Crystal, Space group, Theory, Volume [Å³ per atom], measured
Cs2ThCl4Br2, C2/m, r²SCAN, 36, -
mercuric telluride (HgTe), F-43m, Stillinger-Weber (force field), 34, volume 33.50 Å³/atom (diffraction)